Crystal, Symmetry, Case, Method, Remark, Result, observed
L21 InMnAu2, -, -, TM, -, volume 17.4 Å³/atom, -
CoAu2SnIn, "P3m1, No. 156", -, MACE-MPA-0 (machine-learned potential), -, volume 19.9 Å³/atom, -
CoCuAl2, "P4/mmm, No. 123", at the lattice parameters of RuCuAl2, r²SCAN, -, density of states within about 0.2 eV of the Fermi level 0.261 states/eV per atom; mean Fermi velocity 8.038 10⁵ m/s; spin polarisation near the Fermi level -6.85 %; largest spin moment on one atom 1.025 μB, -
crystalline borazine (BNH2), -, P = 1.5 GPa, rVV10, without LO-TO splitting, highest zone-center phonon frequency 3475 cm-1, "BNH2 (P43212) at ambient pressure: highest zone-centre phonon 3442 cm⁻¹ (105 K, ATR infrared spectroscopy)"
Y2Ag4In3, "P-3m1, No. 164", -, HSE12, -, computed band gap 0.00 eV, -
C6H4Br2O2S, "Pc, No. 7", +1% biaxial strain parallel to (001), HSE06+D3(BJ), -, mean electron effective mass 0.95 m_e, -
In2Al2STe3, P3m1, on the lattice of In2Ga2STe3, r2SCAN+D3(BJ), -, mean distance to the nearest neighbour 2.645 Å; mean distance from the Al site to its 4 nearest neighbours 2.640 Å, -
Ir4Mn, "C2/m, No. 12", P = 2 GPa, vdW-DF-C09, -, net magnetic moment 0.00 μB/atom, -
Y3NbO7, "Cmcm, No. 63", -, MACE-MPA-0 (machine-learned potential), without LO-TO splitting, highest zone-center phonon frequency 866 cm-1, -
Sn2GeSe3, "C2/m, No. 12", "ordered, space group C2/m", r²SCAN, -, computed band gap 0.00 eV, -
Pt3Ge, "P63/mmc, No. 194", at the lattice parameters of Ni3Ge, r²SCAN, -, density of states within about 0.2 eV of the Fermi level 0.420 states/eV per atom, -
CuPbOS, P4/nmm, -, r²SCAN, doubtful: it includes the strain energy of another functional's geometry, formation energy -0.53 eV/atom, -
Mg4CuGa, "I422, No. 97", -, vdW-DF-cx, -, formation energy -0.09 eV/atom, -
Y7Ir2Te2, Imm2, +1% biaxial strain in the (010) plane, PET-OMAD-S (machine-learned potential), -, "energy relative to the unstrained cell 1.617 meV/atom; mean in-plane stress, positive in tension 0.983 GPa", -
MnCo3, "R-3m, No. 166", -, MACE-MPA-0 (machine-learned potential), -, lowest optical phonon at the zone centre (negative if imaginary) 105.5 cm⁻¹, -
Rb2Ag2HfSe4, C222, -, MACE-MPA-0 (machine-learned potential), without LO-TO splitting, highest zone-center phonon frequency 216 cm-1, -